According to PBEsol, tetragonal LiZn2ScSe4 (I-42m, #121) (constrained to the LiZn2GaSe4 lattice) (remark: without LO-TO splitting) has a highest-frequency Γ mode without LO–TO splitting of 400 cm⁻¹. According to HISS, full-Heusler Co2FeAl ((001) plane strained biaxially by -3%) (remark: without LO-TO splitting) has a highest-frequency Γ mode without LO–TO splitting of 373 cm⁻¹. At the r²SCAN level, C15 ZrCo2 (Fd-3m) (+1.6% uniaxial strain along [001], other dimensions held) shows a (ρλ)_c of 8.230 10⁻¹⁶ Ω m², an energy difference ΔE with respect to the unstrained lattice of 3.291 meV per atom and an axial stress under uniaxial loading (tensile positive) of 4.723 GPa. At the r²SCAN level, orthorhombic LaCu4Ga (Cmmm, #65) shows a resistivity ρ at 300 K of 19.9 micro-ohm cm. At the PET-OMat-S (machine-learned potential) level, ZrSi2C3 (Imm2) shows a V/N of 12.3 Å³/atom. According to LDA, monoclinic PbSnSSe (Cm, #8) (remark: without LO-TO splitting) has a highest-frequency Γ mode without LO–TO splitting of 246 cm⁻¹. According to HSE06+D3(BJ), monoclinic HfSeS (P2/m, #10) (remark: doubtful: it includes the strain energy of another functional's geometry) has an alloy formation enthalpy from the P-3m1 parent compounds HfS2 and HfSe2 of 4.365 meV per atom. At the r²SCAN level, orthorhombic Ta2GeSi3 (Amm2, #38) shows an e-ph coupling constant of 0.294 and an electron mean free path at 300 K of 13.57 nm. At the LDA level, orthorhombic VCr3B2 (Fmm2, #42) (ε = +1.6% along [001], all other strain components zero) shows a D(E) averaged from about 0.2 eV below to about 0.2 eV above EF of 0.826 states/eV per atom, an energy difference ΔE with respect to the unstrained lattice of 4.084 meV per atom and an axial stress under uniaxial loading (tensile positive) of 8.758 GPa. At the LDA level, orthorhombic InGaAsSb (Pmm2, #25) (ε_[100] = -4.5%, uniaxial) shows a V/N of 27.2 Å³/atom. At the PBEsol level, CaLuRh2 (P4/mmm) shows a V/N of 18.6 Å³/atom. At the HSE06+D3(BJ) level, CuC4N2H4Cl2 (C2/m) (at 3 GPa) shows a V/N of 10.3 Å³/atom. Measurements on CuC4N2H4Cl2 (C2/m) at ambient pressure find a volume of 11.75 Å³/atom (295 K, diffraction). At the PBEsol level, orthorhombic TiSiO4 (Cmmm, #65) (remark: without LO-TO splitting) shows a highest-frequency Γ mode without LO–TO splitting of 850 cm⁻¹. According to PBEsol, rhombohedral Cs4ZnP2 (R-3m, #166) ((0001) plane strained biaxially by +1.6%) has a V/N of 42.0 Å³/atom. At the LAK level, tetragonal CdZr (P4/nmm, #129) shows a ΔHf of -0.09 eV atom⁻¹. At the HSE06 level, cubic MgInCu4 (F-43m, #216) shows a ΔHf of -0.14 eV atom⁻¹. At the r²SCAN level, MoW2AlN4 (P3m1) shows a D(E) averaged from about 0.2 eV below to about 0.2 eV above EF of 0.554 states/eV per atom. According to MS2, tetragonal K2MgCdSb2 (P-4m2, #115) has a theoretical bandgap of 0.60 eV. According to PET-OMat-S (machine-learned potential), tetragonal NbSbO5 (P4/n, #85) has a Hill shear modulus of 37.40 GPa, a polycrystalline Young's modulus (Hill) of 89.08 GPa, an elastic tensor component C11 of 108.0 GPa, an elastic tensor component C12 of 14.86 GPa, an elastic tensor component C13 of 25.91 GPa and an elastic tensor component C33 of 83.83 GPa. According to HISS, Rh2IrSb (I4/mmm) has a theoretical bandgap of 0.00 eV. At the HSEsol level, NbMoPt6Zn4 (I4/mmm) shows a theoretical bandgap of 0.00 eV. At the PBEsol level, MoSi2-type Ti2Pd (I4/mmm) (remark: without LO-TO splitting) shows a highest-frequency Γ mode without LO–TO splitting of 318 cm⁻¹. At the SOGGA level, rhombohedral Mg2Pb3S3Se2 (R-3m, #166) shows a V/N of 23.2 Å³/atom. According to WC, SrAgIrGe2 (I-4m2) has a theoretical bandgap of 0.00 eV. According to PBEsol, orthorhombic Ta5Cu (Cmmm, #65) has a wavenumber of the lowest-lying optical phonon at the Brillouin zone centre (negative if imaginary) of 85.67 cm⁻¹. According to PET-OMat-S (machine-learned potential), tetragonal Sc2CuAl (P4/mmm, #123) has a wavenumber of the lowest-lying optical phonon at the Brillouin zone centre (negative if imaginary) of 127.8 cm⁻¹. According to r2SCAN+D3(BJ), trigonal BaSi2 (P-3m1) (+1.5% biaxial strain in the (0001) plane) has a D(E) averaged from about 0.2 eV below to about 0.2 eV above EF of 0.334 states/eV per atom, an average vF of 5.804 10⁵ m/s, an energy difference ΔE with respect to the unstrained lattice of 4.864 meV per atom and a mean biaxial stress (tension positive) of 1.881 GPa. At the HSE06 level, HfTa2V3C6 (P4/mmm) shows a theoretical bandgap of 0.00 eV. At the MS2 level, monoclinic CSe2 (C2/c, #15) shows a theoretical minimum direct band gap of 2.133 eV. At the HISS level, NbWRu6Si4 (I4/mmm) (-0.5% uniaxial strain along [001]) shows a D(E) averaged from about 0.4 eV below to about 0.4 eV above EF of 0.324 states/eV per atom. According to WC, tetragonal Ni2AuSi (P4/mmm, #123) (constrained to the Ni2AuGa lattice) has an average vF of 3.018 10⁵ m/s. At the HSEsol level, tetragonal CaTa2O6 (P4/mmm, #123) shows a theoretical minimum direct band gap of 4.112 eV.